Calculated properties

| crystal | symmetry | case | theory | remark | ω_max(Γ) [cm^-1] | measured |
|---|---|---|---|---|---|---|
| Zr2AgGa | P4/mmm | - | r2SCAN | without LO-TO splitting | 214 | - |
| Pt5Mo | P-62m, #189 | - | PBEsol | without LO-TO splitting | 191 | - |
| ZnLiRbS2 | C2/c, #15 | (100) in-plane biaxial strain of +3% | r2SCAN | without LO-TO splitting | 359 | - |
| GeO2 | Pa-3, #205 | - | LDA | without LO-TO splitting | 704 | GeO2 (rutile-type, P42/mnm): highest zone-centre phonon = 873 cm⁻¹ (300 K, micro-Raman spectroscopy) |
| SnGeSi4 | Cm, #8 | - | PET-OMat-S (machine-learned potential) | without LO-TO splitting | 488 | - |
| lithium niobate-type TiMgO3 | - | (10-10) in-plane biaxial strain of -1% | r2SCAN | without LO-TO splitting | 804 | unstrained TiMgO3 (R-3): highest zone-centre phonon = 714 cm⁻¹ (powder, 293 K, Raman spectroscopy) |
| Hg2MgS3 | Cc, #9 | +2.4% uniaxial deformation along [010] | HSE06 | without LO-TO splitting | 336 | - |
| AuAsTe4 | C2/m, #12 | +0.75% uniaxial deformation along [100] | MACE-MPA-0 (machine-learned potential) | without LO-TO splitting | 141 | - |